Simulation summary

B19 MoIr; r2SCAN meta-GGA; mean atomic volume 14.8 Å^3/atom; vs measured: volume 14.64 Å³/atom (diffraction)
GeSe (R-3m), sheet, 3 layers; rVV10 (remark: doubtful); CBM effective mass 0.14 mₑ
YScAl2N4 (P2/m, #10), magnesium-for-scandium substitution (Mg_{Sc}), 1 in every 4 substituted; DFT (PBEsol); substitution energy E_sub 2.94 eV
Sc2ZrCo3 (P4/mmm), Ta substituting for Sc, 1 in 8; HSEsol (remark: doubtful); total spin moment ms of the cell 6.916 μB
Pt2Ni3 (110) (I4/mmm, #139), d_slab = 7.6 Å; optB88-vdW; workfunction 5.17 eV
SrCaNF (R3m), (11-20) surface, 5.4 Å film; r2SCAN+SOC; CBM depth below vacuum 1.99 eV
CoSn8 (10-10) (P-62m, #189), d_slab = 13.9 Å; PET-OMat-S (machine-learned potential); surface energy per unit area 0.23 J/m^2
TaNbWRu (F-43m, #216); WC (remark: doubtful: it includes the strain energy of another functional's geometry); formation energy from the elements -0.22 eV per atom
Hf2AsP (R3m), (11-20) surface, 7.3 Å film; r2SCAN+SOC; workfunction 4.04 eV
Cd2ZnWO6 (P21/c), (010) surface, 11.0 Å film; DFT (PBEsol); IP 6.89 eV
YScSe2 (Cm, #8); r2SCAN meta-GGA; Debye temperature from elastic constants 358.3 K
ordered Sn0.5Ge0.5S0.25Se1.75 (Pm, #6), neutral interstitial hydrogen atom (H_{i}), vs. pure elements, 24 atoms/cell; optPBE-vdW (remark: doubtful: it includes the strain energy of another functional's geometry); formation energy E_f 0.11 eV
Co2NiCu2 (110) (I4mm, #107), d_slab = 6.9 Å; HSE06 hybrid DFT; calculated bandgap 0.00 eV
HfZr2S6 (11-20) (P-3m1, #164), d_slab = 4.7 Å; DFT (PBEsol); CBM depth below vacuum 5.00 eV
Ta4VMo (I4/mmm, #139); DFT (PBEsol); bulk modulus B0 215 GPa
manganese monoxide (R-3m, #166), bismuth-for-manganese substitution (Bi_{Mn}), -3.6% (0001) epitaxial strain, dopant fraction 1/14; r2SCAN meta-GGA (remark: doubtful: the moment doesn't fit the electron count, so bands are partly filled on this k-mesh); total spin moment ms of the cell 5.435 μB; highest spin moment of any atom 4.393 μB
L12 Pt3Ag (Pm-3m, #221), tin-for-silver substitution (Sn_{Ag}), 1 in every 8 substituted; BLYP; N(E) within ~0.4 eV of EF 0.847 states/eV per atom
TiMo2Ge6 (C222, #21); DFT (PBEsol); mean atomic volume 15.0 Å^3/atom
Y2Ge3N4O3 (100) (P-42_1m, #113), d_slab = 7.8 Å; DFT (PBEsol); CBM depth below vacuum 3.89 eV
ordered LiMg0.5Zn0.5N (R3m, #160), neutral antisite zinc on the nitrogen sublattice (Zn_{N}) (next to 4 Li, 3 Mg and 1 Zn), calculated in a cell of 24 atoms; HSE06 hybrid DFT (remark: doubtful); calculated maximum gap around the Fermi energy 0.872 eV; total spin moment ms of the cell 1 μB
CdIn2GeN4 (I-42m); HSE06 hybrid DFT; calculated maximum gap around the Fermi energy 1.169 eV; calculated HOMO-LUMO energy gap ΔEHL 1.169 eV
ordered LiBa0.5Sr0.5Bi (P-3m1, #164); DFT (PBEsol); mean atomic volume 30.2 Å^3/atom
HfTi2Si2 (P4/mbm), neutral Hf-on-Ti antisite, 30-atom cell; r2SCAN meta-GGA; N(E) within ~0.4 eV of EF 0.654 states/eV per atom
ordered In0.125Ga0.75Al0.125N (F-43m, #216), neutral gallium self-interstitial (Ga_{i}), vs. pure elements, 32 atoms/cell; DFT-LDA (remark: doubtful: it includes the strain energy of another functional's geometry); formation energy E_f 8.02 eV
BaGaAlS4 (P4/nbm); PBEsol+D3 (remark: doubtful: it includes the strain energy of another functional's geometry); formation energy from the elements -1.43 eV per atom
BaMnP2Se8 (P-3), (10-10) surface, 10.5 Å film; HSE12s; net magnetization 0.25 μB per atom
TiPd4 (I4/m), neutral Ti vacancy, 30-atom cell; HSE06 hybrid DFT; N(E) within ~0.4 eV of EF 0.546 states/eV per atom
WRu3CoSi5 (110) (P4mm, #99), d_slab = 4.1 Å; SG4; N(E) within ~0.2 eV of EF 0.654 states/eV per atom
GdPd4In (F-43m, #216); SevenNet-0 (machine-learned potential); modulus of rigidity (Hill average) 24.87 GPa; VRH Young's modulus 70.05 GPa; elastic stiffness c11 148.2 GPa; elastic stiffness c12 117.3 GPa; elastic stiffness c44 34.24 GPa; highest Gamma-point phonon wavenumber of the calculated cell 245.1 1/cm
Ca2SnS4 (Pbam, #55), neutral missing tin atom (V_{Sn}), calculated in a cell of 28 atoms; HSE06 hybrid DFT; calculated maximum gap around the Fermi energy 0.514 eV; calculated HOMO-LUMO energy gap ΔEHL 0.198 eV; total spin moment ms of the cell 4 μB; highest spin moment of any atom 0.649 μB; vs measured: undoped Ca2SnS4 (orthorhombic): band gap 2.32 eV
molybdenum ditelluride (P-6m2, #187), antimony-for-molybdenum substitution (Sb_{Mo}) (site 2 of 3), 1 in every 12 substituted; r2SCAN meta-GGA; calculated HOMO-LUMO energy gap ΔEHL 0.000 eV
HfZr3N4 (P-6m2), neutral Zr vacancy (site 1 of 2), 32-atom cell, from the pure elements; r2SCAN+D3(BJ)-ATM; formation energy E_f 4.37 eV